{"formula": "Cu2InAlO4", "sg": "P2/m", "xc": "DFT (PBEsol)", "volume per atom [Å^3/atom]": 12}
{"formula": "Cd3Hg2Se5", "sg": "R3m", "case": "-1% equibiaxial strain in (10-10)", "xc": "PET-OMat-S (machine-learned potential)", "volume per atom [Å^3/atom]": 30}
{"formula": "TiZr2Ag", "sg": "Cmmm", "xc": "DFT (PBEsol)", "volume per atom [Å^3/atom]": 19}
{"formula": "V2Au", "sg": "C2/m", "case": "uniaxially strained by -2.4% along [001]", "xc": "MS0", "volume per atom [Å^3/atom]": 14}
{"formula": "TiSO", "sg": "P21212", "xc": "r2SCAN+rVV10", "volume per atom [Å^3/atom]": 14}
{"formula": "Pd2Fe7", "sg": "P-31m", "xc": "PET-OMat-S (machine-learned potential)", "volume per atom [Å^3/atom]": 13}
{"formula": "Tl3RbS2", "sg": "P-4m2", "case": "under 0.5 GPa", "xc": "DFT-LDA", "volume per atom [Å^3/atom]": 30}
{"formula": "MoPd4", "sg": "I4/m", "case": "+3% equibiaxial strain in (001)", "xc": "hybrid DFT (HSE06)", "volume per atom [Å^3/atom]": 15}
{"formula": "Cs3AsO4", "sg": "P63", "experimental value": "Cs3AsO4 (Pnma): volume = 23.30 Å³/atom (diffraction)", "xc": "DFT (PBEsol)", "volume per atom [Å^3/atom]": 29}
{"formula": "CuPdIn", "sg": "C2/m", "xc": "DFT (r2SCAN)", "volume per atom [Å^3/atom]": 16}
{"formula": "PtNi2Ge3", "sg": "P4/mmm", "xc": "PET-OMat-S (machine-learned potential)", "volume per atom [Å^3/atom]": 14}
{"formula": "Zr2In", "sg": "P63/mmc", "xc": "vdW-DF-C09", "volume per atom [Å^3/atom]": 22}
{"formula": "InAl2As3", "sg": "I-4m2", "xc": "PET-OMAD-S (machine-learned potential)", "volume per atom [Å^3/atom]": 25}
{"formula": "BaSr2NiSi2O8", "sg": "P-3m1", "xc": "r2SCAN+rVV10", "volume per atom [Å^3/atom]": 13}
{"formula": "La2SnSi3Sb2", "sg": "Fmmm", "xc": "DFT (r2SCAN)", "volume per atom [Å^3/atom]": 24}
{"formula": "Hf2ZrSeTe5", "sg": "P3m1", "case": "under 8 GPa", "xc": "HSE06+D3(BJ)", "volume per atom [Å^3/atom]": 24}
{"formula": "TiSiC2", "sg": "R3m", "xc": "r2SCAN-L", "volume per atom [Å^3/atom]": 12}
{"formula": "Zr2Co2NiIr", "sg": "C2/m", "xc": "SevenNet-0 (machine-learned potential)", "volume per atom [Å^3/atom]": 15}
{"formula": "SnGe7C2", "sg": "I-4m2", "case": "-1% equibiaxial strain in (100)", "xc": "DFT (PBEsol)", "volume per atom [Å^3/atom]": 19}
{"formula": "Ti2RhPdGa2", "sg": "P-6m2", "xc": "PET-OMAD-S (machine-learned potential)", "volume per atom [Å^3/atom]": 15}
{"formula": "CoPtCu10", "sg": "C2/m", "xc": "MACE-MPA-0 (machine-learned potential)", "volume per atom [Å^3/atom]": 12}
{"formula": "Hf3ZrTi2Au3Cu3", "sg": "Cmm2", "xc": "HISS", "volume per atom [Å^3/atom]": 17}
{"formula": "Ta8Ge3C", "sg": "P422", "xc": "DFT (PBEsol)", "volume per atom [Å^3/atom]": 16}
{"formula": "InGeSb", "sg": "P63mc", "xc": "OFR2", "volume per atom [Å^3/atom]": 26}